First-principles data

SevenNet-l3i5 (machine-learned potential) gives ZrNb4TaGe4 (space group P4/m) a V/N of 17.4 Å³ per atom.

PBEsol predicts that orthorhombic silver indium sulfide has a V/N of 23.9 Å³ per atom. When it is measured, the volume is 24.22 Å³/atom (diffraction).

HSE06 gives tetragonal platinum(II) sulfide (PtS) (space group P4_2/m) a V/N of 17.0 Å³ per atom. In the lab, PtS (P42/mmc) shows a volume of 18.36 Å³/atom (diffraction).

MACE-MPA-0+D3(BJ) (machine-learned potential) gives Al3As2Sb (space group P63mc) a V/N of 24.5 Å³ per atom.

r²SCAN+rVV10 predicts that orthorhombic ScNiCu (space group Cmcm) has a V/N of 14.4 Å³ per atom.

PET-OMat-S (machine-learned potential) gives tetragonal Pt3Al (space group P4/mbm) a V/N of 15.1 Å³ per atom.

r2SCAN gives monoclinic MgY2Zn2Cd2 (space group C2/m) a V/N of 22.0 Å³ per atom.

MACE-MPA-0 (machine-learned potential) predicts that trigonal Pd2Cu7 (space group P-31m) has a V/N of 12.9 Å³ per atom.

PBEsol gives CoNi (space group P-6m2) a V/N of 10.4 Å³ per atom.

SevenNet-l3i5 (machine-learned potential) predicts that Ba2LuScAu2Te6 (space group C2/m) has a V/N of 31.9 Å³ per atom.

PBEsol predicts that orthorhombic Y4BSe2S (space group Cmmm) has a V/N of 21.6 Å³ per atom.

r2SCAN gives tetragonal Hf4Pd2Ag3Au3 (space group I4mm) a V/N of 17.9 Å³ per atom.

PBEsol gives triclinic ordered CdAs1.25P0.75 (space group P1) a V/N of 25.5 Å³ per atom.

r²SCAN+D3(BJ)-ATM predicts that orthorhombic Zn2AlNO2 (space group Cmc2_1) has a V/N of 11.2 Å³ per atom.

PET-MAD-S 1.6 (machine-learned potential) gives monoclinic ordered Ga0.2In0.8P0.4Sb0.6 (space group Cm) a V/N of 29.9 Å³ per atom.

MACE-MPA-0 (machine-learned potential) gives tetragonal ordered Ti0.75Zr0.25O2 (space group I-42m) a V/N of 10.8 Å³ per atom.

r2SCAN gives tetragonal FePd3 (space group I4/mmm) a V/N of 14.4 Å³ per atom.

SOGGA gives rhombohedral Ti2Co3Ir3 (space group R-3m) a V/N of 12.7 Å³ per atom.

r2SCAN predicts that orthorhombic ordered Al0.5Ga0.5P0.25Sb0.75 (space group Amm2) has a V/N of 26.9 Å³ per atom.

MACE-MPA-0 (machine-learned potential) gives tetragonal La2InGe2 (space group P4/mbm) a V/N of 26.4 Å³ per atom.

r2SCAN gives NbW3Mo8 (space group Cmmm) a V/N of 15.9 Å³ per atom.

rMS-RPBEl predicts that hexagonal RuPt (space group P-6m2) has a V/N of 14.3 Å³ per atom.

PET-OMat-S (machine-learned potential) predicts that monoclinic CaCoTeO5 (space group C2/c) has a V/N of 13.5 Å³ per atom.

HSE06 predicts that NiRh7Pd2 (space group C2) (remark: doubtful: the cell isn't fully relaxed) has a V/N of 14.2 Å³ per atom.

HSE06+D3 gives AuInTe2 (space group Pccm) a V/N of 33.5 Å³ per atom.

EAM (force field) gives monoclinic FePtAu4 (space group C2/m) a V/N of 15.6 Å³ per atom.

PET-OMAD-S (machine-learned potential) gives high-temperature La2WO6 a V/N of 15.3 Å³ per atom. As measured, La2WO6 (Pmn21) has a volume of 15.04 Å³/atom (298 K, diffraction).

r2SCAN gives tetragonal Ge3O4 (space group P4_2/mbc) a V/N of 13.1 Å³ per atom.

r2SCAN gives tetragonal Cr4Ru (space group I4/m) a V/N of 11.8 Å³ per atom.

r2SCAN predicts that monoclinic Ti2IrSi2 (space group C2/m) has a V/N of 14.9 Å³ per atom.

PET-MAD-S 1.6 (machine-learned potential) predicts that orthorhombic ordered Hg0.2Zn0.8S0.2Se0.8 (space group F222) has a V/N of 23.3 Å³ per atom.

PET-OMat-S (machine-learned potential) gives tetragonal VCrFe4Pt18 (space group I4/mmm) (remark: not the ground state) a V/N of 14.9 Å³ per atom.